Computed values

r²SCANh gives a neutral vacant O site (site 3 of 3) in Fe2K2Rb4O5 (Cm, no. 8) (supercell of 26 atoms) a calculated largest E_g near the Fermi energy of 1.194 eV, a calculated occupied-unoccupied gap of 0.572 eV, a total spin moment per cell of 2 μB and a maximum local spin moment of 3.358 μB.
PBEsol+D3(BJ) predicts that Ga5PSb4 (I-4) has a calculated largest E_g near the Fermi energy of 0.336 eV and a calculated occupied-unoccupied gap of 0.336 eV.
HSE06 predicts that the neutral H interstitial in InLi2RbCl6 (R-3, no. 148) (supercell of 30 atoms) has a calculated largest E_g near the Fermi energy of 2.803 eV, a calculated occupied-unoccupied gap of 1.396 eV, a total spin moment per cell of 1 μB and a maximum local spin moment of 0.323 μB.
GW (G₀W₀@r²SCAN) gives TaRb2SCl5 (I4mm, no. 107) a calculated largest E_g near the Fermi energy of 4.556 eV and a calculated occupied-unoccupied gap of 4.556 eV.
HISS predicts that a Rh dopant on a Cu site in 2H delafossite AlCuO2 (Rh doping level: 12.5%) (remark: doubtful) has a calculated largest E_g near the Fermi energy of 1.416 eV.
Experiment gives PbI2 (P63mc) a band gap of 2.39 eV (film, differential reflectance). HSE06 predicts that Bi substituting for Pb in 4H-PbI2 (P63mc) (12.5% Bi) (remark: doubtful: the run may have ended in a false, metastable or unconverged electronic or spin state) has a calculated largest E_g near the Fermi energy of 2.232 eV, a calculated occupied-unoccupied gap of 0.000 eV, a total spin moment per cell of 0.500 μB and a maximum local spin moment of 0.242 μB.
HSE06 gives an In dopant on a Cd site (next to 4 Te) in Hg2Cd3STe4 (P1, no. 1) (1/9 substitution) a calculated largest E_g near the Fermi energy of 0.546 eV and a calculated occupied-unoccupied gap of 0.000 eV.
DD-RSH-CAM predicts that a Sb dopant on a Se site (site 3 of 7) in Ga7InTeSe7 (P3m1, no. 156) (1/21 substitution) has a calculated largest E_g near the Fermi energy of 0.524 eV, a calculated occupied-unoccupied gap of 0.086 eV, a total spin moment per cell of 1 μB and a maximum local spin moment of 0.208 μB.
DSH gives an As dopant on a Te site in NbTeBr3 (P2/c, no. 13) (1/8 substitution) a calculated largest E_g near the Fermi energy of 1.512 eV, a calculated occupied-unoccupied gap of 1.512 eV, a total spin moment per cell of 1 μB and a maximum local spin moment of 0.451 μB.
MVS gives Al2ZnO4 spinel a calculated largest E_g near the Fermi energy of 5.070 eV and a calculated occupied-unoccupied gap of 5.070 eV.
DD-RSH-CAM predicts that Cd2Rb2SSe2 (C2/m, no. 12) has a calculated largest E_g near the Fermi energy of 3.005 eV and a calculated occupied-unoccupied gap of 3.005 eV.
r²SCAN predicts that a Ga dopant on an In site (site 4 of 4) in AlIn4AsSb4 (P1, no. 1) (1/12 substitution) has a calculated largest E_g near the Fermi energy of 0.244 eV and a calculated occupied-unoccupied gap of 0.244 eV.